Computed values

Q: What does mBJ give for ordered Ge0.5Si0.5O2 (space group #65) (+2% (001) biaxial strain, out-of-plane dimension fixed)?
A: The calculated Eg (direct) is 4.343 eV.

Task: estimate the GGA-PBE result for PbSi9 (space group #160) (pressurized to 6 GPa).
Answer: atomic volume 20.6 A^3/atom

Q: What does GGA-PBEsol give for Cs2Cu2TiSe4 (space group #132) (-3% (001) biaxial strain, out-of-plane dimension fixed)?
A: The average nearest-neighbor distance ⟨dNN⟩ is 2.652 angstrom, the shortest center-to-vertex distance in the Cs coordination polyhedron is 3.544 angstrom and the maximum distance from Cs to its first-shell neighbors is 4.092 angstrom.

Task: estimate the GFN1-xTB (tight binding) result for ordered WS1.75Se0.25 (space group #156) ((0001) plane strained biaxially by +0.8%).
Answer: E_strain 1.593 meV atom⁻¹ and average of the two in-plane principal stresses (tension taken as positive) 1.817 GPa

Q: What does LDA give for RuFe3Sn4 (space group #146)?
A: The near-Fermi-level density of states (DOS, window half-width ≈ 0.2 eV) is 0.936 states/eV per atom, the near-EF spin polarization is -71.24 % and the maximum local spin moment is 1.421 μB.

Q: What does PBE+D3 give for Ga5AlN5P (space group P3m1) (+3% biaxial strain in the (0001) plane)?
A: The atomic volume is 13.4 A^3/atom.

Q: What does GGA-PBEsol give for SrC2-II (space group C2/c)?
A: The atomic volume is 18.6 A^3/atom.
When it is measured, the volume is 19.25 Å³/atom (diffraction).

Q: What does PBE+U give for KZnFeF6 (space group Imma)?
A: The cell length a is 7.250 angstrom, the b-axis length is 7.510 angstrom and the unit cell dimension c is 10.60 angstrom.

Task: estimate the GGA-PBEsol result for a sheet of W2ReS6.
Answer: work function 4.00 eV

Task: estimate the LDA result for half-Heusler TaFeSb.
Answer: electron effective mass m* 0.34 mₑ

Task: estimate the PBE+D3(BJ) result for GaP (shear strain of +4.5% between the [110] and [001] directions).
Answer: calculated Eg (direct) 1.628 eV
Experiment gives unstrained GaP (zincblende, F-43m) a smallest direct gap of 2.78 eV (300 K).

Task: estimate the PBEsol0 result for SnF2 (space group #92) ((110) plane strained biaxially by +1%).
Answer: calculated bandgap energy 4.89 eV

Q: What does BLYP give for PbC3 (space group #115)?
A: The near-Fermi-level density of states (DOS, window half-width ≈ 0.2 eV) is 0.390 states/eV per atom and the average band velocity magnitude at EF is 6.233 10⁵ m/s.

Task: estimate the GGA-PBEsol result for AlGe2TaO6 (space group #225).
Answer: calculated Eg (direct) 2.007 eV

Q: What does PET-OMat-S (machine-learned potential) give for Cd7Ge (space group #123)?
A: The elastic stiffness c44 is 0.74 GPa and the Poisson's ratio (Hill) is 0.463.

Task: estimate the GGA-PBEsol result for LuFe2Pb2 (space group #139).
Answer: calculated bandgap energy 0.00 eV

Task: estimate the r²SCAN result for Hf4C3N (space group #221).
Answer: near-Fermi-level density of states (DOS, window half-width ≈ 0.2 eV) 0.151 states/eV per atom

Q: What does GGA-PBE give for Sc3AlN4 (space group Cmmm)?
A: The heat of formation is -1.68 eV atom⁻¹.

Task: estimate the GGA-PBEsol result for SnPbGe2 (space group #25) ((100) plane strained biaxially by -2.4%) (remark: doubtful).
Answer: E_strain 7.630 meV atom⁻¹

Q: What does PET-MAD-S 1.6 (machine-learned potential) give for Nb3Mo3PtAl (space group #25)?
A: The shear modulus (VRH average) is 97.37 GPa and the Young's modulus (Voigt–Reuss–Hill average) is 248.6 GPa.

Q: What does GGA-PBEsol give for AgCuCl2 (space group R-3m) (at 4 GPa)?
A: The relative volume change is -5.447 %.

Q: What does GFN1-xTB (tight binding) give for wurtzite AlP?
A: The atomic volume is 21.5 A^3/atom.

Task: estimate the MACE-MPA-0 (machine-learned potential) result for BaPbOS (space group R3m) (-1% uniaxial strain along [0001]).
Answer: atomic volume 24.9 A^3/atom

Task: estimate the GGA-PBEsol result for TiSi3O8 (space group R3m) (-4.5% uniaxial strain along [1-100]) (remark: doubtful).
Answer: electron effective mass m* 5.80 mₑ